{"compound": "LaPd₄P₂", "space_group": "P4₂/mnm", "system": "neutral interstitial Pd (Pdᵢ), 28-atom cell, from the pure elements", "method": "optB88-vdW", "remark": "doubtful: it includes the strain energy of another functional's geometry", "E_form [eV]": 2.93}
{"compound": "Y₃SnTe₂", "space_group": "C2/c", "system": "P-on-Te substitution (P(Te)) (site 2 of 2), 1 in 12", "method": "PET-OMat-S (machine-learned potential)", "energy of substitution [eV]": -0.38}
{"compound": "Sr3V2O8", "space_group": "R-3m", "system": "Al substituting for V, 1 in 8", "method": "PBEsol", "net μ_spin per cell [μB]": 2, "maximum atom-resolved spin moment [μB]": 0.468}
{"compound": "CsKOs₂F₁₂", "space_group": "R-3m", "method": "r²SCAN", "remark": "doubtful: two programs disagree under PBEsol", "median photon energy of the optical transitions [eV]": 9.463}
{"compound": "TiMo2Si2C5", "space_group": "P3m1", "system": "In substituting for Si (site 1 of 2), 1 in 8", "method": "r²SCAN", "cell parameter a [Å]": 3.205, "cell length c [Å]": 13.67, "average distance from the impurity site to the 4 nearest atoms [Å]": 2.183, "change in average atomic volume [%]": 2.348}
{"compound": "(010) RuIrCo₃ surface", "space_group": "Imm2", "system": "7.1 Å film", "method": "PBEsol", "workfunction [eV]": 5.07}
{"compound": "Sn₂O₃ (tin sesquioxide)", "system": "Sb-on-Sn substitution (Sb(Sn)) (6-fold site) in a sheet, 1 in 12", "method": "r2SCAN+D3(BJ)-ATM", "remark": "doubtful", "electron affinity (EA) [eV]": 3.88}
{"compound": "RbTlIn₂Cl₄", "space_group": "P2/m", "method": "optB88-vdW", "remark": "doubtful", "CBM effective mass [m0]": 0.41}
{"compound": "(100) SrNi₂Si₂N surface", "space_group": "I4/mmm", "system": "9.5 Å film", "method": "vdW-DF2", "mean density of states in a window of roughly ±0.2 eV centred on EF [states/eV per atom]": 0.496}
{"compound": "(001) FePt₂ surface", "space_group": "I4/mmm", "system": "11.3 Å film", "method": "HSEsol", "remark": "doubtful", "workfunction [eV]": 5.24}
{"compound": "La₂Ni₂O₅", "space_group": "P4₂/m", "method": "HSE06", "c44 [GPa]": 47.92, "VRH Poisson's ratio": 0.311, "polycrystalline longitudinal sound velocity [km s⁻¹]": 5.833, "transverse elastic wave velocity in the polycrystal [km s⁻¹]": 3.057, "Debye temperature from elastic constants [K]": 432.3}
{"compound": "SrCa4Ag2", "space_group": "P21/m", "system": "(001) surface, 8.2 Å film", "method": "MS0", "remark": "doubtful", "mean density of states in a window of roughly ±0.2 eV centred on EF [states/eV per atom]": 0.667}
{"compound": "(010) PtPdIn surface", "space_group": "C2/m", "system": "8.2 Å film", "method": "PBEsol", "workfunction [eV]": 4.71}
{"compound": "GeSSe", "space_group": "P21/c", "system": "sheet, 2 layers", "method": "r2SCAN+D3(BJ)", "ionization potential (IP) [eV]": 6.23}
{"compound": "Ti4N5", "space_group": "I4/m", "method": "r2SCAN+SOC", "mean density of states in a window of roughly ±0.4 eV centred on EF [states/eV per atom]": 0.248}
{"compound": "(001) ZrNb₂Mo₂ surface", "space_group": "Cmcm", "system": "7.0 Å film", "method": "r2SCAN+rVV10", "workfunction [eV]": 4.73}
{"compound": "SnGeSi₁₀", "space_group": "P3m1", "system": "C-on-Si substitution (C(Si)) (site 9 of 10), 1 in 40", "method": "LDA", "remark": "doubtful: it includes the strain energy of another functional's geometry", "energy of substitution [eV]": 2.17}
{"compound": "ordered Mg₀.₅Cd₀.₅Te", "space_group": "R3m", "system": "In-on-Mg substitution (In(Mg)) (site 1 of 2), 1 in 8", "method": "HSE06", "calculated max. energy gap near EF [eV]": 1.231, "calculated occupied-unoccupied gap [eV]": 0.000}
{"compound": "Na2CuAs", "space_group": "Cmcm", "method": "r²SCAN", "cell parameter a [Å]": 8.804, "b [Å]": 7.151, "cell length c [Å]": 5.266}
{"compound": "(010) MgCdHgTe₃ surface", "space_group": "Cm", "system": "9.2 Å film", "method": "PBEsol", "E_surf [J m-2]": 0.26}
{"compound": "La₄Al₃GaO₁₂", "space_group": "P-1", "method": "PBEsol", "ω_max(Γ) of the simulation cell [1/cm]": 741.0}
{"compound": "ZrMo2SiC4", "space_group": "P3m1", "system": "(11-20) surface, 5.1 Å film", "method": "r²SCAN", "workfunction [eV]": 3.97}
{"compound": "NaCd₂GaO₄", "space_group": "I-42m", "system": "neutral interstitial O (Oᵢ), 40-atom cell", "method": "HSE06", "calculated max. energy gap near EF [eV]": 2.222, "calculated occupied-unoccupied gap [eV]": 2.222}
{"compound": "TaO₂ (tantalum dioxide)", "space_group": "P2₁/c", "system": "(001) face, 7.6 Å film", "method": "SG4", "calculated electronic band gap [eV]": 0.00, "experiment": "TaO2 (P42/mnm): band gap 0.3 eV (film, spectroscopic ellipsometry)"}